First-principles data

AuRhSr₂C [P4/mmm] / GGA-PBEsol / stiffness matrix element C33: 313.5 GPa / stiffness matrix element C44: 16.55 GPa / isotropic Poisson ratio (VRH): 0.290 / speed of sound (longitudinal, polycrystalline): 3.995 km/s / isotropic aggregate VS: 2.171 km/s / Debye temperature ΘD from the average sound velocity: 256.3 K
Lu2O2S [P-3m1], neutral O interstitial, 30-atom cell / HSE06 hybrid DFT / largest displacement magnitude among host-lattice atoms: 0.580 Å
Cu₉NiPt₂ [P-3m1] / optB88-vdW / electronic density of states near the Fermi level (within about 0.4 eV): 0.543 states/eV per atom
Al₂GaP₃ [P6₃mc], neutral Ga-site vacancy, 36-site supercell, all Δμ = 0 relative to the elemental phases / GGA-PBEsol (remark: doubtful) / E_form: 4.54 eV
MoOICl3 [P1] / r2SCAN+rVV10 / calculated VBM–CBM gap: 0.53 eV
ZnAu₂MgSr [C2] / GGA-PBEsol / calculated VBM–CBM gap: 0.00 eV
Pb₂ScNaO₆ [R3] / HSE12 / calculated widest DOS gap near the Fermi level EF: 2.313 eV / calculated E_LUMO − E_HOMO: 2.313 eV
ordered Mg₀.₂Cd₀.₄Zn₀.₄S [Cm] / GGA-PBEsol / ΔHf: -0.86 eV per atom
Ga4Se3S [Cm] / rev-vdW-DF2 / V/N: 24.1 Å³/atom
Ni5Cu7 [C2/m] / r2SCAN+rVV10 / electronic density of states near the Fermi level (within about 0.4 eV): 1.100 states/eV per atom
ReZrSe₄, substitutional Bi on the Re site in a sheet, site fraction 1/6 / PET-OMat-S (machine-learned potential) / ΔE_sub: 0.50 eV
Al₂GaN₃(1 0 0) slab [C2/m], 6.2 Å thick film / HSE06 hybrid DFT / calculated VBM–CBM gap: 2.84 eV; vs experiment: Al2GaN3 (alloy, P63mc): band gap 4.87 eV (film, optical transmittance and reflectance)
Pb₅MgSSe₅ [P2/m] / GGA-PBEsol / calculated E_LUMO − E_HOMO: 0.179 eV
silver(III) oxide(1 1 0) slab [Fdd2], 16.2 Å thick film / GGA-PBEsol (remark: doubtful: the gap is so narrow that the bands may be crossed or inverted) / calculated VBM–CBM gap: 0.09 eV
RuCo2Ni2Al5 [P4mm] / WC / electronic density of states near the Fermi level (within about 0.2 eV): 0.457 states/eV per atom / electron spin polarization in an energy window around EF: 7.14 % / maximum local spin moment: 0.300 μB
Co₃IrTe₈ [C2/m], two-dimensional (2D) nanosheet, 1-layer slab / MS-PBEl / calculated VBM–CBM gap: 0.00 eV
Sn₄InPd₃La₂ [P-4m2], neutral Pd-site vacancy (5-fold site), supercell of 30 atoms / WC / electronic density of states near the Fermi level (within about 0.4 eV): 0.465 states/eV per atom
MoK₂O₃S [P-1], substitutional Se on the S site, site fraction 1/4 / AM05 (remark: doubtful: it includes the strain energy of another functional's geometry) / ΔE_sub: 0.29 eV
BiCuBaAs [P4/nmm] / HSE06 hybrid DFT / calculated VBM–CBM gap: 0.00 eV
WNb₂Si₂(1 0 0) slab [P4/mbm], 9.8 Å thick film / HISS+SOC (remark: doubtful: it includes the strain energy of another functional's geometry) / surface energy σ: 2.77 J m-2
Ba10As3P3 [Amm2] / GGA-PBEsol / ΔHf: -0.98 eV per atom
Pd6Au5Al [Immm], (001) surface, 12.4 Å film / GGA-PBEsol / surface energy σ: 1.42 J m-2
CuAl2-type iron digermanide, substitutional In on the Ge site, site fraction 1/16 / r2SCAN meta-GGA / lattice constant a: 5.991 Å / cell length c: 4.925 Å / mean distance between the dopant and its 15 nearest neighbours: 2.958 Å / relative change in mean atomic volume: 2.643 %
Pb4S3Se [P-1] / AM05 / calculated widest DOS gap near the Fermi level EF: 0.398 eV / calculated E_LUMO − E_HOMO: 0.398 eV
BaMo6Te8 [R-3], neutral C interstitial, 30-atom cell / optB88-vdW (remark: doubtful: the average over energy may be far from the value at the Fermi level itself, and can even change the other way) / electronic density of states near the Fermi level (within about 0.4 eV): 0.303 states/eV per atom
Rb₅H₃Cl₂(1 0 0) slab [C2/m], 6.2 Å thick film / GAM / electron affinity χ: 1.42 eV
Hg₂Cd₄Se₃Te₃ [P3m1], substitutional Au on the Hg site (next to 1 Se and 3 Te), site fraction 1/6 / r2SCAN meta-GGA (remark: doubtful: the moment doesn't fit the electron count, so bands are partly filled on this k-mesh) / net spin magnetic moment per cell: 0.556 μB / maximum local spin moment: 0.078 μB
Ta2CSeS [P2/m] / HSE06+D3(BJ) / electronic density of states near the Fermi level (within about 0.4 eV): 0.192 states/eV per atom / Ta₂CS₂–Ta₂CSe₂ mixing energy (R-3m endmembers as reference): 0.423 meV atom⁻¹
Zn₃Pd₈ [C2/m] / MS-B86bl (remark: doubtful: it includes the strain energy of another functional's geometry) / ΔHf: -0.34 eV per atom
TiRh8 [I4/mmm] / r2SCAN meta-GGA / lattice constant a: 8.103 Å / cell length c: 3.813 Å / D_calc: 11.56 g cm⁻³ / avg. NN distance rNN: 2.678 Å / average distance from Rh to its 12 nearest neighbors: 2.701 Å
Al₂NiCo₃Ir₂ [Pmmm] / HSE06 hybrid DFT / calculated VBM–CBM gap: 0.00 eV
Ga₃Fe₄V [I4/mmm], neutral Ga-on-Fe antisite, supercell of 32 atoms / GGA-PBEsol / electronic density of states near the Fermi level (within about 0.4 eV): 0.812 states/eV per atom / net spin magnetic moment per cell: 0.000 μB / maximum local spin moment: 0.000 μB